First-principles data

potassium niobium tungsten sulfide (KNbW$_{6}$S$_{14}$) [P$\bar{6}$] / r2SCAN+rVV10 / G: 24 GPa / modulus of elasticity: 59 GPa
intermetallic Sr$_{3}$Pt$_{2}$ [R$\bar{3}$] / r2SCAN+rVV10 / G: 19 GPa / modulus of elasticity: 49 GPa
Ta3Ru8Al3Sn2 [P4/mmm], (110) surface / r2SCAN+rVV10 / surface formation energy: 2.7 J/m2
K3O [P63/mcm] / r2SCAN+D3 / G: 2 GPa / modulus of elasticity: 5 GPa
Cd(OH)F [P6$_{3}$mc] / r2SCAN+rVV10 / ΔE$_{f}$: -1.7 eV atom⁻¹
CsHf12B16Sb8 [P-3m1] / r2SCAN+rVV10 / magnetic moment: 0.0 Bohr magnetons per atom
ordered Cs$_{1.5}$K$_{0.5}$LiPO$_{4}$ [P2$_{1}$/m] / r2SCAN / average surface energy of the equilibrium crystal shape: 0.22 J/m2 / surface area fraction of the dominant form on the equilibrium crystal shape: 54 % / flatness of the Wulff construction: 2.09 / degree of elongation of the equilibrium particle shape: 1.12 / degree of sphericity of the equilibrium crystal habit: 0.77 / ΔE$_{f}$ (5 nm particle): -2.396 eV atom⁻¹
gadolinium oxide (Gd$_{2}$O$_{3}$) [R$\bar{3}$m] / r2SCAN / G: 32 GPa / modulus of elasticity: 89 GPa [measured: Gd2O3 (C2/m): shear modulus = 58.8 GPa (polycrystal, room-temperature moduli extrapolated linearly to zero porosity); Gd2O3 (phase not stated): Young's modulus = 124 GPa (ceramic, containing about 2% Tb, sintered at 1500 C)]
TcSn15Ge31Si16O [P1] / HSEsol / ρ$_{calc}$: 5.06 g cm⁻³ / energy above the lowest-energy combination of other phases: 155 meV/atom
intermetallic Ta$_{3}$Re [Fm$\bar{3}$m], hydrogen in an interstitial position / r2SCAN / binding energy (BE) of one additional H atom: 0.01 eV / effective volume of one added hydrogen atom: 3.2 Å^3 / change in total cell magnetisation on addition of one hydrogen atom: 0.00 Bohr magnetons
rubidium bismuth oxide (RbBi$_{3}$O$_{5}$) [Pc] / PBEsol / ΔE$_{f}$: -1.3 eV atom⁻¹
Ca$_{2}$Ge$_{3}$O$_{8}$ [C2/m] / HSEsol / ΔE$_{f}$: -2.3 eV atom⁻¹
tin niobium oxide (Sn$_{2}$Nb$_{2}$O$_{7}$) [Cc] / SCAN / atomic volume: 14 Å3/atom
ordered LiMg$_{0.5}$Zn$_{0.5}$P [I$\bar{4}$2d] / r2SCAN / magnetic moment: 0.0 Bohr magnetons per atom
Tm$_{3}$BO$_{6}$ [Cmc2$_{1}$] / r2SCAN / atomic volume: 12 Å3/atom
lanthanum oxide (La$_{2}$O$_{3}$) [P6$_{3}$mc], no spin / r2SCAN / atomic volume: 17 Å3/atom [measured: La2O3 (Ia-3): volume = 18.62 Å³/atom (diffraction)]
potassium neptunium oxide (KNpO$_{4}$) [Cmmm] / HSE06 / calculated smallest valence-to-conduction band separation at the same k-point: 2.89 eV
barium nickel iridium oxide (Ba$_{2}$NiIrO$_{6}$) [P$\bar{6}$m2] / r2SCAN+U / maximum local magnetic moment: 1.75 Bohr magnetons / μ$_{0M}$: 0.00 T / absolute DOS spin polarization at E$_{F}$: 0.00 % / energy by which FM order is favored over the best competing order: -4 meV per magnetic atom
strontium ruthenium germanide (SrRuGe$_{3}$) [I4mm] / r2SCAN / calculated bandgap: 0.0 eV
NbRe [Pm-3m], interstitial H / r2SCAN (remark: in a cell of 8 atoms) / binding energy (BE) of one additional H atom: -0.69 eV / effective volume of one added hydrogen atom: 3.0 Å^3
K$_{2}$InCr$_{2}$VS$_{8}$ [C2/m] / r2SCAN / B$_{0}$: 39 GPa
FeAs$_{2}$O$_{4}$ [P4$_{2}$/mbc] / r2SCAN+U / maximum local magnetic moment: 3.44 Bohr magnetons / μ$_{0M}$: 0.00 T / energy by which FM order is favored over the best competing order: -34 meV per magnetic atom
LaZnSbO [P4/nmm] / r2SCAN+rVV10 / ρ$_{calc}$: 6.73 g cm⁻³ / energy above the lowest-energy combination of other phases: -76 meV/atom / cohesive energy per atom: 4.85 eV atom⁻¹
Cs$_{2}$B$_{3}$ON$_{3}$ [P321], neutral vacancy on the nitrogen sublattice / r2SCAN (remark: unsure) / M$_{tot}$(with vacancy) − M$_{tot}$(pristine): 0.00 Bohr magnetons